Computed values

[r2SCAN] HfZrO4 (P-4m2): calculated band gap = 4.7 eV
[PBEsol] Sc2GaAlO6 (R3), P = 5 GPa: calculated band gap = 4.9 eV
[GW (G0W0@PBE)] InGaPAs (Pmm2), -1.2% uniaxial strain along [010]: calculated band gap = 0.7 eV
[PBEsol] Sc5GaN6 (C2/m), with the lattice vectors of Sc5InN6: calculated band gap = 0.3 eV
[HSEsol] Hf2ZrVO8 (Cmmm): calculated band gap = 2.5 eV
[optB88-vdW] Mg14AlCd (P-6m2): calculated band gap = 0.0 eV
[r2SCAN] TiVP2 (Imm2), +0.8% biaxial strain in the (010) plane: calculated band gap = 0.0 eV
[r2SCAN] NbWC2 (Pmm2): calculated band gap = 0.0 eV
[WC] Tl3AsSe3 (R3m), -2% biaxial strain in the (10-10) plane: calculated band gap = 0.4 eV [experimental value: unstrained Tl3AsSe3 (R3m): band gap 1.3 eV]
[HSE06] Al3NPAs (P3m1), -2.4% strain applied along the [0001] axis: calculated band gap = 0.3 eV
[HSE06@PBE] Ga2AlBN4 (Cm): calculated band gap = 3.9 eV
[PBEsol0] HfSnS2Se2 (P3m1), -3% biaxial strain in the (0001) plane: calculated band gap = 1.7 eV
[GFN1-xTB (tight binding)] α-Si3N4 (P31c), -1.5% biaxial strain in the (11-20) plane: calculated band gap = 4.6 eV [experimental value: unstrained Si3N4 (P31c): optical gap 5.6 eV (powder, diffuse reflectance edge)]
[PBE] Ti2GaAl (Cmmm), under biaxial strain of -1.5% in the (100) plane: calculated band gap = 0.0 eV
[PBEsol] Pt6AgZn (P4/mmm), +1% strain applied along the [100] axis: calculated band gap = 0.0 eV
[r2SCAN] ThVB4 (Cmmm): calculated band gap = 0.0 eV
[r2SCAN+rVV10] LuAgPF (R3m): calculated band gap = 0.6 eV
[HSE06@PBE] YLuO3 (P-3m1), +1% biaxial strain in the (0001) plane: calculated band gap = 6.0 eV
[PBE0@PBE] Hf3ZrO8 (P-4m2): calculated band gap = 7.1 eV
[HSE06@PBE] gamma-Sn3N4: calculated band gap = 1.2 eV [experimental value: band gap 1.55 eV (γ, spinel)]
[MS2] SnTe (Pmmn), with the lattice vectors of GeTe: calculated band gap = 0.0 eV [experimental value: unstrained SnTe (phase not stated): band gap 0.3 eV (4.2 K, direct, band order inverted at L)]
[HSE06@PBE] WTeO6 (P4/mbm): calculated band gap = 2.0 eV
[PBEsol] Ga3Al2Sb5 (C2): calculated band gap = 0.5 eV [experimental value: Al0.4Ga0.6Sb (alloy, F-43m): band gap 1.16 eV (300 K, cast ingot, p-type 8.6e17 to 2.8e18 cm-3, optical)]
[HSE06] SnZr2TeS2Se3, freestanding sheet (remark: doubtful: the result may owe much to the strain of another method's geometry): calculated band gap = 0.0 eV